C15H15Cl5Cu5N3S3 (Cm): calculated and measured properties

Volume: calculated: r2SCAN+rVV10 11.99 Å³/atom | experiment: 12.72 Å³/atom (298 K, diffraction)